Calculated properties

Q: What does r²SCAN give for tetragonal Ga1 In5 Se8 (I-4, tetragonal) (in the unit cell of In5GaS8)?
A: The mean distance to the nearest neighbour is 2.633 Å and the mean distance from the Se site to its first shell of neighbours is 2.706 Å.

Task: estimate the HSE result for ThMn12-type LaFe12.
Answer: magnetic moment 2.51 μB/atom

Q: What does HSE give for LiLa2NbO6 (P21/c) (remark: doubtful)?
A: The hole mass (harmonic mean over directions) is 2.271 m_e.

Q: What does TM give for monoclinic I4 Li1 Y1 (P2_1/m, monoclinic)?
A: The calculated band gap is 1.36 eV.

Q: What does optB86b-vdW give for tetragonal Fe2 Si2 Th1 (I4/mmm, tetragonal) (-2.4% uniaxial deformation along [100])?
A: The calculated band gap is 0.00 eV.

Q: What does WC give for Hf2Nb2CN (P3m1)?
A: The density of states within about 0.2 eV of the Fermi level is 0.665 states/eV per atom.

Q: What does PET-MAD-S 1.6 (machine-learned potential) give for rhombohedral SeO3 (selenium trioxide) (R-3c, rhombohedral)?
A: The elastic constant C44 is 208.5 GPa, the Poisson's ratio (Hill average) is 0.118, the longitudinal speed of sound in a polycrystal is 7.910 km/s, the transverse speed of sound in a polycrystal is 5.203 km/s and the elastic Debye temperature is 802.6 K.

Q: What does rigid-ion Morse (force field) give for alpha-PbO2-type germania (Pbcn, orthorhombic) (biaxial ε_∥ = -1%, (010) plane)?
A: The volume is 9.2 Å³/atom.
Experiment gives unstrained GeO2 (P42/mnm) a volume of 9.21 Å³/atom (diffraction).

Task: estimate the MS2 result for Cd5Sn3 (P4/mmm).
Answer: density of states within about 0.2 eV of the Fermi level 0.390 states/eV per atom

Q: What does GGA-PBEsol give for tetragonal Ba1 Bi2 Zn2 (I4/mmm, tetragonal) ([110] axis strained by +1.5%, remaining dimensions unchanged)?
A: The density of states within about 0.2 eV of the Fermi level is 0.269 states/eV per atom and the uniaxial stress, positive in tension is 0.856 GPa.

Q: What does EAM (force field) give for orthorhombic Al1 Pd5 (Cmmm, orthorhombic)?
A: The lowest optical phonon at the zone centre (negative if imaginary) is 109.6 cm⁻¹.

Task: estimate the DFT-LDA result for rhombohedral CTe2 (carbon ditelluride) (R-3m, rhombohedral).
Answer: volume 29.9 Å³/atom

Q: What does GGA-PBEsol give for CdHgZn2S3Se (Cm)?
A: The volume is 22.8 Å³/atom.

Task: estimate the PBEsol+DMFT result for tetragonal Co2 Fe5 Pd1 (I-4m2, tetragonal).
Answer: largest lasting moment of a d shell in the paramagnet 2.330 μB and largest instantaneous moment of a d shell 2.637 μB

Task: estimate the r²SCAN result for tetragonal Mo5 Ti3 (P4/mmm, tetragonal) (biaxial ε_∥ = -1.2%, (110) plane).
Answer: volume 15.5 Å³/atom

Task: estimate the GGA-PBEsol result for rhombohedral Ag1 Mg4 Pd2 Rh1 (R-3m, rhombohedral) (+3% (11-20) biaxial strain, out-of-plane dimension fixed).
Answer: density of states within about 0.2 eV of the Fermi level 0.431 states/eV per atom, energy relative to the unstrained cell 18.48 meV/atom and mean in-plane stress, positive in tension 5.868 GPa